First-principles data

| formula | space group | system | experiment | method | remark | result |
|---|---|---|---|---|---|---|
| TaSTe | - | sheet | - | PBEsol | doubtful | work function φ 4.17 eV |
| CuIn2PS2 | I-4m2 | at 3 GPa | - | HSE06 | - | theoretical bandgap 1.14 eV |
| tetragonal MgO | No. 136 | - | MgO (Fm-3m): band gap 7.8 eV | RPBE | - | theoretical bandgap 3.75 eV |
| hexagonal BiInPd4 | No. 187 | at 8 GPa | - | PET-OMat-S (machine-learned potential) | - | average volume per atom 17.1 A^3/atom |
| niningerite (MgS) | - | (001)-plane biaxial strain: +2% | unstrained MgS (rock salt, Fm-3m): static permittivity 11 | PBEsol | - | ε(0) 17.3 |
| Sn4Ge3C | P-43m | -1.2% uniaxial strain along [111] | - | PBEsol | - | strain energy 1.198 meV/atom; stress along the uniaxial loading direction (positive for tension) -1.177 GPa |
| rhombohedral BGe2Nb | No. 160 | - | - | WC | doubtful: it includes the strain energy of another functional's geometry | formation energy 0.12 eV atom⁻¹ |
| L12 Fe3Pd | - | spin-polarized, FM | - | r2SCAN+rVV10 | doubtful: it includes the strain energy of another functional's geometry | formation energy 0.02 eV atom⁻¹ |
| tetragonal ordered Ge0.5Si0.5S2 | No. 82 | - | - | LDA (VWN) | - | theoretical bandgap 2.16 eV |
| LiMo3Se6 | P-3m1 | - | - | vdW-DF-C09 | - | formation energy -0.54 eV atom⁻¹ |
| NbWS4 | P-6m2 | - | - | PBE+D3(BJ) | - | calculated density 6.225 g/cm3; average nearest-neighbor distance 2.435 Å; cell parameter a 3.225 Å; lattice constant c 12.00 Å; average distance from the Nb site to its 6 nearest neighbors 2.448 Å |
| triclinic AlAs6Ga3In2 | No. 1 | (001)-plane biaxial strain: -2.4% | - | r2SCAN | - | electron band mass 0.06 m_0 |
| tetragonal ordered Hf0.5Zr0.5N | No. 123 | (001)-plane biaxial strain: +2.4% | - | MACE-MPA-0 (machine-learned potential) | - | average volume per atom 12.4 A^3/atom |
| orthorhombic Pt3Sb2Zn3 | No. 25 | at 8 GPa | - | PBEsol | - | largest Zn–ligand distance in the first coordination shell 3.017 Å; ΔV/V -5.795 % |
| GaP | - | - | band gap 2.26 eV (zinc blende, indirect) | TPSS | - | theoretical bandgap 1.67 eV |
| tetragonal GeMgO2 | No. 99 | - | - | HSE06@PBE | - | theoretical bandgap 2.27 eV |
| HfSe4Ta | - | 2D form | - | PBE | - | DOS near EF (about ±0.2 eV) 0.369 states/eV per atom |
| Sn4S3Se2Te3 | Pm | -2.4% uniaxial strain along [010] | - | PBE+D3(BJ) | - | DOS near EF (about ±0.4 eV) 0.307 states/eV per atom; strain energy 3.433 meV/atom; stress along the uniaxial loading direction (positive for tension) -1.371 GPa |
| hexagonal HINi | No. 194 | - | - | PET-OMAD-S (machine-learned potential) | - | average volume per atom 16.9 A^3/atom |
| Sr2TiNbS6 | P4/mmm | - | - | PW91 | doubtful | DOS near EF (about ±0.2 eV) 0.235 states/eV per atom |
| rhombohedral MoNbS6V2 | No. 146 | (0001)-plane biaxial strain: +1.5% | - | PBEsol | - | cell parameter a 5.739 Å; lattice constant c 17.11 Å; calculated density 4.931 g/cm3; average nearest-neighbor distance 2.364 Å; distance from niobium to the closest atom in its first coordination shell 2.416 Å; largest Nb–ligand distance in the first coordination shell 2.476 Å |
| HfVS4 | - | sheet, +1.6% uniaxial strain in its plane, at right angles to a shortest lattice vector | - | LDA | - | work function φ 6.07 eV |
| Sr5Ni2V3O14 | P-3m1 | - | - | PBE+U | - | average volume per atom 13.4 A^3/atom |
| tetragonal O5SnW | No. 107 | - | - | SevenNet-0 (machine-learned potential) | - | min. optical phonon freq. at Γ (imag. as negative) -131.6 1/cm |